GGA-PBEsol predicts that cesium magnesium bromide [P63/mmc] has a volume per atom of 31.9 Å3/atom. GGA-PBEsol predicts that PdLiAl4 [R-3m] (at 7.5 GPa) has a volume per atom of 15.8 Å3/atom. SevenNet-0 (machine-learned potential) predicts that RbZn2BO3Br2 [R32] has a volume per atom of 24.6 Å3/atom. SCAN predicts that Heusler MnFe2Si has a volume per atom of 10.5 Å3/atom. Experiment gives it a volume of 10.92 Å³/atom (diffraction).